Simulation summary

At the r²SCAN level, Ni3Cu (space group I4/mmm) shows a density of states within about 0.4 eV of the Fermi energy of 1.053 states/eV per atom, a degree of spin polarisation around E$_F$ of -68.23 % and a largest atomic spin magnetic moment of 0.624 Bohr magnetons. At the r²SCAN level, Hf substituting for Nb (next to 3 C and 3 N) in Nb2MoCN2 (space group P3m1) (1 in 8) shows a density of states within about 0.4 eV of the Fermi energy of 0.247 states/eV per atom. At the PET-OMAD-S (machine-learned potential) level, BaSrGe3 (space group Cmcm) (remark: without LO-TO splitting) shows a highest-frequency Γ mode without LO–TO splitting of 234 cm^-1. According to vdW-DF2, the (11-20) surface of BaAgBi (space group P-6m2) (4.9 Å film) has an ionization potential (IP) of 3.6 eV. At the HSE06+D3 level, a sheet of Hf$_2$S$_3$Se (space group P$\bar{3}$m1) (number of layers: 1) shows an E$_{vac}$ − E$_{CBM}$ of 5.0 eV. According to MACE-MPA-0 (machine-learned potential), the (0 0 1) face of tantalum tungsten carbide Ta$_2$WC$_3$ (space group I4/mmm) (6.6 Å thick layer) has a surface energy per unit area of 2.0 J m-2. At the GGA-PBEsol level, the neutral point defect O$_\text{i}$ in intermetallic MgHf$_4$In$_5$ (space group P4/mmm) (40-atom cell, μ$_i$ = μ$_i$(pure element)) shows an E$_f$ of -3.7 eV. At the SevenNet-l3i5 (machine-learned potential) level, the tantalum aluminum carbide Ta$_2$AlC (space group R3m) shows a formation energy per atom of -0.5 eV per atom. At the PET-OMat-S (machine-learned potential) level, a neutral Nb vacancy (site 2 of 2) in Nb2WCo9 (space group R3m) (36-atom cell, from the pure elements) shows an E$_f$ of 4.1 eV. According to GGA-PBEsol, Cl substituting for Se in La2RhSe (space group R-3m) (1 in 7) has a substitutional energy of -0.1 eV. According to GGA-PBEsol, LiMgPdSn (space group F-43m) has an average volume per atom of 17 Å^3/atom. As measured, LiMgPdSn (F-43m) has a volume of 16.54 Å³/atom (diffraction). According to GGA-PBEsol, the point defect Zn$_\text{Cu}$ in lutetium copper oxide LuCu$_2$O$_4$ (space group I4$_1$/a) (1-in-8 replacement) has a substitutional energy of -1.1 eV. According to GGA-PBEsol, the magnesium beryllium carbide Mg$_3$BeC$_2$ (space group Pn$\bar{3}$m) (remark: doubtful) has a m$_h$* (harmonic average over directions) of 0.365 m_e. At the HSE level, the barium strontium ruthenium oxide BaSrRu$_2$O$_6$ (space group Imm2) shows a calculated band gap of 0.0 eV. At the PET-MAD-S 1.6 (machine-learned potential) level, a neutral Te vacancy (site 3 of 9) in a sheet of Sc2Bi2Sb2Te9 (30-atom cell, from the pure elements) shows an E$_f$ of 1.9 eV. At the r2SCAN+D3(BJ)-ATM level, the intermetallic Cu$_7$In$_6$ (10$\bar{1}$1) surface (space group R$\bar{3}$m) (4.4 Å thick layer) shows a surface energy per unit area of 1.0 J m-2. At the HSE level, the point defect Br$_\text{S}$ (site 2 of 2) in Cd$_4$S$_3$Se (space group C2/m) (1-in-12 replacement) shows a calculated largest energy gap near the Fermi level of 0.751 eV and a calculated HOMO-LUMO energy gap ΔE$_{HL}$ of 0.000 eV. According to HSE, the (0 1 0) face of zirconium cobalt silicide ZrCoSi (space group Pnma) (5.7 Å thick layer) has a calculated band gap of 0.0 eV. At the LDA level, the (110) surface of Sc4SbBi3 (space group P2/c) (10.6 Å film) (remark: doubtful: it includes the strain energy of another functional's geometry) shows a surface energy per unit area of 1.0 J m-2. At the HSE level, the neutral point defect Vac$_\text{Ni}$ in ruthenium platinum nickel silicide RuPtNi$_2$Si$_8$ (space group P$\bar{1}$) (36-site supercell) shows a density of states within about 0.4 eV of the Fermi energy of 0.207 states/eV per atom. At the GGA-PBEsol level, the point defect Mn$_\text{Cu}$ in intermetallic CoAg$_2$Cu (space group Pmm2) (doped with 12.5% manganese) shows a density of states within about 0.4 eV of the Fermi energy of 0.840 states/eV per atom, a degree of spin polarisation around E$_F$ of -61.89 %, a total magnetic moment per cell of 16.61 Bohr magnetons and a largest atomic spin magnetic moment of 3.595 Bohr magnetons. According to MACE-MPA-0 (machine-learned potential), the (11$\bar{2}$0) face of palladium platinum nickel germanide PdPt$_2$NiGe$_2$ (space group P3m1) (4.0 Å thick layer) has a surface energy per unit area of 1.2 J m-2. At the HSE level, the intermetallic Ta$_7$Nb (1 0 0) surface (space group I4/mmm) (4.6 Å thick layer) shows a calculated band gap of 0.0 eV. At the HISS level, the (110) surface of Rh2NiAl (space group Fm-3m) (8.3 Å film) shows a density of states within about 0.2 eV of the Fermi energy of 0.194 states/eV per atom, a degree of spin polarisation around E$_F$ of -30.08 % and a largest atomic spin magnetic moment of 1.423 Bohr magnetons. According to LDA+U, the potassium uranium fluoride KUF$_6$ (space group R$\bar{3}$) has a largest atomic spin magnetic moment of 0.840 Bohr magnetons. According to PET-OMat-S (machine-learned potential), the neutral point defect Vac$_\text{Sn}$ in PbSnSSe (space group P2$_1$/m) (32-atom cell, μ$_i$ = μ$_i$(pure element)) has an E$_f$ of 1.0 eV. At the HSE level, the indium aluminum gallium antimonide InAl$_2$Ga$_2$Sb$_5$ (space group Imm2) shows a photon energy at which the absorption coefficient reaches 10 μm⁻¹ of 2.051 eV, a reflectivity at 589 nm of 40.15 %, a RI at 589 nm of 4.386, a k at 589 nm of 0.550, a RI at 193 nm of 0.922 and a k at 193 nm of 2.447. At the r²SCAN level, Cd$_2$SnGeAs$_4$ (space group I$\bar{4}$2m) shows an average volume per atom of 27 Å^3/atom. According to PET-OMat-S (machine-learned potential), the point defect Co$_\text{Ni}$ in NiSi (nickel monosilicide) (space group Pmmn) (1-in-16 replacement) has a substitutional energy of -0.1 eV. According to HSE, the point defect As$_\text{O}$ in tetragonal rutile tin(IV) oxide (doped with 6.25% arsenic) has a calculated HOMO-LUMO energy gap ΔE$_{HL}$ of 0.912 eV, a total magnetic moment per cell of 1 Bohr magnetons and a largest atomic spin magnetic moment of 0.454 Bohr magnetons. At the optB88-vdW level, Ga substituting for Si (site 5 of 5) in Si5GeSn4 (space group C2) (1 in 15) (remark: doubtful: it includes the strain energy of another functional's geometry) shows a substitutional energy of -0.1 eV. According to r²SCAN, the point defect Pb$_\text{Bi}$ in cesium bismuth selenide CsBiSe$_2$ (space group R$\bar{3}$m) (1-in-7 replacement) has a total magnetic moment per cell of 1 Bohr magnetons and a largest atomic spin magnetic moment of 0.119 Bohr magnetons.